Q: What does optB88-vdW give for W substituting for Ta (site 3 of 3) in Ta5CN4 (P-6m2) (20% W)?
A: The average DOS within approximately ±0.4 eV of the Fermi level is 0.242 states/eV per atom.

Q: What does r2SCAN+D3(BJ)-ATM give for the (11-20) facet of rhombohedral ordered In0.75Ga0.25P0.5Sb0.5 (R3m, no. 160) (10.8 Å film)?
A: The EA is 3.96 eV.

Task: estimate the BEEF-vdW result for Y-site Hf (next to 3 S, 1 Se and 2 Si) in monoclinic Y4SiSeS2 (P2/m, no. 10) (1 in 16).
Answer: average DOS within approximately ±0.4 eV of the Fermi level 0.356 states/eV per atom

Q: What does HSE06 give for BaAg7Zn5 (Cm)?
A: The average DOS within approximately ±0.4 eV of the Fermi level is 0.321 states/eV per atom.

Q: What does vdW-DF2 give for the (010) facet of orthorhombic ordered Sn0.25Si0.25Ge0.5 (Pmc21, no. 26) (7.1 Å film, hydrogen-capped)?
A: The calculated E_g^dir is 0.846 eV.

Task: estimate the r2SCAN+rVV10 result for trigonal Sn2TiSe6 (P-31m, no. 162).
Answer: average DOS within approximately ±0.4 eV of the Fermi level 0.380 states/eV per atom

Q: What does HSEsol give for a thin film exposing the (100) face of BaPdGe3 (about 9 Å thick) (remark: doubtful)?
A: The average DOS within approximately ±0.2 eV of the Fermi level is 0.314 states/eV per atom.

Q: What does PBEsol+DMFT give for Mn2Al3Ga3 (C222)?
A: The max. long-lived d moment (PM state) is 2.176 μB and the largest instantaneous d-shell magnetic moment is 2.730 μB.

Task: estimate the PBEsol result for TiI2O7 (Cmc21).
Answer: calculated widest DOS gap near the Fermi level E_F 2.280 eV and calculated HOMO-LUMO energy gap ΔE_HL 2.280 eV

Task: estimate the HSE06 result for Al-site Mg (site 1 of 2) in monoclinic Ga3Al2N4P (Cm, no. 8) (1 in 6) (remark: doubtful: it includes the strain energy of another functional's geometry).
Answer: energy of substitution 1.15 eV

Q: What does HISS give for the (010) facet of monoclinic LiVTiSe4 (Cm, no. 8) (3.5 Å film) (remark: doubtful: this k-mesh is coarse for a metal)?
A: The EA is 4.39 eV.

Task: estimate the MACE-MPA-0 (machine-learned potential) result for the (001) facet of tetragonal TiTa (P4/nmm, no. 129) (6.4 Å film).
Answer: surface energy σ 1.49 J m-2

When Sr2Sb2O7 (Imma) is measured, the optical gap is 4.3 eV (from a Tauc plot, at an unstated temperature, by diffuse reflectance, on a powder).
Q: What does HISS give for the neutral Sb vacancy (site 1 of 2) in weberite strontium pyroantimonate (44-atom cell) (remark: doubtful)?
A: The calculated widest DOS gap near the Fermi level E_F is 1.640 eV.

Q: What does r2SCAN give for S-site N in tetragonal AuAg2S2 (I4/mmm, no. 139) (1 in 10) (remark: doubtful: it includes the strain energy of another functional's geometry)?
A: The energy of substitution is 3.42 eV.

Task: estimate the PBEsol result for Bi2S2Se (Immm).
Answer: unit cell dimension a 4.069 Å, unit-cell edge length b 5.532 Å, c-axis lattice parameter 13.07 Å, density 6.335 g/cm^3, mean nearest-neighbour distance 2.811 Å and shortest interatomic distance 2.786 Å

Q: What does HSE03 give for the (001) facet of orthorhombic PtAu5Cu6 (Immm, no. 71) (17.7 Å film)?
A: The electron work function is 4.72 eV.

Task: estimate the PBEsol result for the (11-20) surface of La2RhPtP2 (P-6m2) (6.2 Å film).
Answer: surface energy σ 1.47 J m-2

Q: What does HSE06 give for triclinic NaPSe3 (P-1, no. 2)?
A: The calculated E_g is 2.18 eV.

Task: estimate the HSE06 result for the (001) facet of tetragonal Fe4Pd4Ni (I4/mmm, no. 139) (5.4 Å film) (remark: doubtful: it includes the strain energy of another functional's geometry).
Answer: surface energy σ 1.58 J m-2

Task: estimate the r2SCAN+SOC result for Te-site Se in trigonal Zr6RuTe2 (P31m, no. 157) (1 in 6).
Answer: average DOS within approximately ±0.4 eV of the Fermi level 0.728 states/eV per atom

Task: estimate the LDA result for the (101) surface of TaPt (P4/mmm) (9.2 Å film).
Answer: average DOS within approximately ±0.2 eV of the Fermi level 0.777 states/eV per atom

When undoped ScNbO4 (monoclinic wolframite-type, P2/c) is measured, the band gap is 4.8 eV (powder, UV-vis diffuse reflectance).
Q: What does RS-DDH give for Nb-site Mo in wolframite-type scandium orthoniobate (1 in 4) (remark: doubtful)?
A: The calculated widest DOS gap near the Fermi level E_F is 2.424 eV.

Q: What does HSE06 give for the (101) facet of tetragonal Y2ScCu3 (P4/mmm, no. 123) (15.9 Å film)?
A: The electron work function is 3.34 eV.

Task: estimate the HSE06 result for Ge-site Bi in L12 Ni3Ge (1 in 8).
Answer: energy of substitution 1.70 eV

Task: estimate the HISS result for orthorhombic HfNbTi2O8 (Cmmm, no. 65).
Answer: calculated E_g 0.00 eV

Q: What does PBEsol+DMFT give for a neutral In vacancy (6-fold site) in CuIn4MnSe8 (R3m) (28-atom cell)?
A: The max. long-lived d moment (PM state) is 3.394 μB and the largest instantaneous d-shell magnetic moment is 3.599 μB.

Q: What does HISS+SOC give for the (010) facet of monoclinic Al3B2P4As (Cm, no. 8) (5.3 Å film)?
A: The EA is 5.13 eV.

Q: What does LAK give for a neutral Al vacancy (next to 6 Al and 6 Zr) in HfZr3Al2C2 (P3m1) (32-atom cell)?
A: The average DOS within approximately ±0.4 eV of the Fermi level is 0.377 states/eV per atom.

Q: What does r2SCAN+SOC give for Sn-site Si in monoclinic ordered BeSnP1.5As0.5 (C2, no. 5) (1 in 12) (remark: doubtful: it includes the strain energy of another functional's geometry)?
A: The energy of substitution is -0.28 eV.

Task: estimate the HSE06 result for the (001) surface of InGa2AlS6 (C2/c) (12.4 Å film).
Answer: mean nearest-neighbour distance 2.276 Å, film thickness t from the outermost nuclear positions 11.94 Å and shortest interatomic distance 2.171 Å

Q: What does PBEsol give for Sb-site Si (next to 4 Ga) in trigonal Ga5AlAs4Sb2 (P3m1, no. 156) (1 in 8)?
A: The energy of substitution is 0.27 eV.

Task: estimate the r2SCAN+SOC result for neutral antisite Sn on the Nb sublattice (site 5 of 6) in orthorhombic Nb14PtSn (Cmmm, no. 65) (32-atom cell).
Answer: average DOS within approximately ±0.4 eV of the Fermi level 0.881 states/eV per atom